Calculated properties

At the optB86b-vdW level, a (10-10)-oriented surface of alpha-tantalum hemicarbide (d_slab = 5.4 Å) shows a vacuum work function of 3.92 eV. According to PET-OMat-S (machine-learned potential), D1a WNi4 has a V/N of 11.7 Å³/atom. When it is measured, the volume is 11.67 Å³/atom (diffraction). According to WC, a (11-20)-oriented surface of CuPt-ordered Ga2AsSb (d_slab = 4.2 Å) has an IP of 4.96 eV. At the LDA level, a nanosheet of BiSbS3 (C2/m, no. 12) (N = 2 layers) shows an electron affinity of 5.54 eV.